[DFT-HSE06] Mo3Se8Sn in R-3: volume per atom = 21.6 Å³/atom
[PET-MAD-S 1.6 (machine-learned potential)] Ge2Si2VW in C2/m: volume per atom = 13.7 Å³/atom
[HSE06+D3(BJ)] Al2Ga2TeSSe4 in Pm: volume per atom = 22.3 Å³/atom
[DFT-r2SCAN] Mg5Pd3Zn3Zr in Imm2: volume per atom = 16.9 Å³/atom
[AM05] Sc2Zr2FeRuCo2 in I4mm: volume per atom = 15.4 Å³/atom
[PET-MAD-S 1.6 (machine-learned potential)] Cs3F4Fr3H2 in C2/m: volume per atom = 29.9 Å³/atom
[DFT-r2SCAN] Au2GaInSe4 in I-42m: volume per atom = 26.1 Å³/atom
[PET-OMat-S (machine-learned potential)] Hf5Mg2Zn2Zr3 in Imm2: volume per atom = 21.6 Å³/atom
[DFT-HSE06] Al6Ga3Hf2Zr in Fmmm: volume per atom = 17.3 Å³/atom
[PET-OMat-S (machine-learned potential)] CaCrMnP2 in I-4m2, -3% biaxial strain parallel to (100): volume per atom = 15.1 Å³/atom
[DFT-r2SCAN] AlAsB5Sb5 in Pm: volume per atom = 19.0 Å³/atom
[PET-OMat-S (machine-learned potential)] Ga5IrZr in P4/mmm: volume per atom = 17.5 Å³/atom
[DFT-PBEsol] Hg2MgSe2Te in Immm: volume per atom = 23.7 Å³/atom
[DFT-r2SCAN] Li2GaVO4 in I-4: volume per atom = 11.0 Å³/atom
[PET-OMat-S (machine-learned potential)] Ag4SbSn in P4/mmm: volume per atom = 20.7 Å³/atom
[optB88-vdW] Al2AsSb in C222: volume per atom = 26.6 Å³/atom
[r²SCAN+D3(BJ)] HfSe3 in P2_1/m, under uniaxial strain of -0.75% in the [010] direction: volume per atom = 23.5 Å³/atom
[r²SCAN+rVV10] W2Mo2Te7Se in Pm: volume per atom = 25.2 Å³/atom
[DFT-PBEsol] CoHf2V3 in R-3m: volume per atom = 15.1 Å³/atom
[DFT-HSE06] N2OZr2 in C2/m: volume per atom = 14.6 Å³/atom
[DFT-r2SCAN] AgAlTe2 in P-4m2: volume per atom = 30.7 Å³/atom [measured: AgAlTe2 (I-42d): volume 29.31 Å³/atom (diffraction)]
[rMS-RPBEl] AlAs3B2 in P3m1: volume per atom = 16.9 Å³/atom
[PET-OMat-S (machine-learned potential)] PbSSeSn in R3m: volume per atom = 27.5 Å³/atom
[DFT-PBEsol] Al2CsRbS4 in C2, under uniaxial strain of -2% in the [010] direction: volume per atom = 28.7 Å³/atom
[HISS] CuFr5O2Te in P4/mmm, -2% biaxial strain parallel to (110): volume per atom = 38.7 Å³/atom
[PET-OMat-S (machine-learned potential)] Cd3Mg3S2Se4 in P-3m1: volume per atom = 21.4 Å³/atom
[BLYP] AgCl4Li3 in R3m, +1% biaxial strain parallel to (0001): volume per atom = 24.8 Å³/atom
[optB86b-vdW] AsCuTe in P-3m1: volume per atom = 25.3 Å³/atom
[DFT-HSE06] BaCa2OSb2Sr in I4mm, -3.6% biaxial strain parallel to (001): volume per atom = 28.0 Å³/atom
[PET-OMat-S (machine-learned potential)] Sb2SiZr in Amm2: volume per atom = 22.5 Å³/atom
[PET-OMAD-S (machine-learned potential)] A15 Mo3Sn in Pm-3n: volume per atom = 16.2 Å³/atom
[DFT (LDA)] ScZn3InO6 in R3m, at 2 GPa: volume per atom = 11.9 Å³/atom